DFT results

formula  space group  theory  result  experiment
Ag2AlGaTe4  I-4  derived from AMSET without the carriers' screening of phonons (r2SCAN's bands fitted to HSE06's, with spin-orbit coupling), and from the phonons' Boltzmann equation (r2SCAN+rVV10)  p-type zT_max at 600 K with κ_lat extrapolated from 300 K 0.739  -
1H-AlCaSi  -  rev-vdW-DF2  computed bandgap 0.00 eV  band gap 0 eV (a metal, no gap)
CaMg(AsO4)(OH)  P212121  r2SCAN meta-GGA  total magnetic moment per atom 0.00 Bohr magnetons per atom  -
Cd3SSe2  Cmc21  r2SCAN meta-GGA  total magnetic moment per atom 0.00 Bohr magnetons per atom  -